## LiMgBN2 (space group I-4m2)
HSE06 results
theoretical minimum direct band gap: 4.69 eV
mass density: 1.85 g/cm3
observed: LiMgBN2 (tetragonal): density 1.81 g/cm³ (X-ray density)

## CuCdCl4·4H2O (space group P-1)
HSE06 results
theoretical minimum direct band gap: 3.65 eV

## RbInH2 (space group Pnma)
HSE06 results
theoretical minimum direct band gap: 2.00 eV

## ThRuTe (space group F-43m)
HSE06 results
theoretical minimum direct band gap: 1.10 eV

## paraelectric LiNbO3
HSE06 results
theoretical minimum direct band gap: 4.12 eV
mass density: 4.67 g/cm3
E_compound − E_competing phases: 32 meV atom⁻¹
observed: LiNbO3 (R3c): smallest direct gap 4.12 eV (optical absorption); LiNbO3 (point group 3m, R3c): density 4.7 g/cm³ (single crystal)

## CuAl3TaN5 (space group R3m)
HSE06 results
theoretical minimum direct band gap: 1.87 eV
mass density: 5.88 g/cm3
E_compound − E_competing phases: 66 meV atom⁻¹

## Bi2PtO2Br4 (space group Pnnm)
HSE06 results
theoretical minimum direct band gap: 2.29 eV

## MnFeInO4 (space group R3m)
r2SCAN+U results
theoretical minimum direct band gap: 1.27 eV

## AlSbO3 (space group R-3)
HSE06 results
theoretical minimum direct band gap: 4.70 eV

## Rb2CrO3 (space group Cmcm)
r2SCAN+U results
theoretical minimum direct band gap: 1.55 eV

## CaMn2As2 (space group I4/mmm)
r²SCAN results
theoretical minimum direct band gap: 0.87 eV

## SrMgHf2O6 (space group R3)
PBE0 results
theoretical minimum direct band gap: 7.36 eV
mass density: 7.30 g/cm3
E_compound − E_competing phases: 80 meV atom⁻¹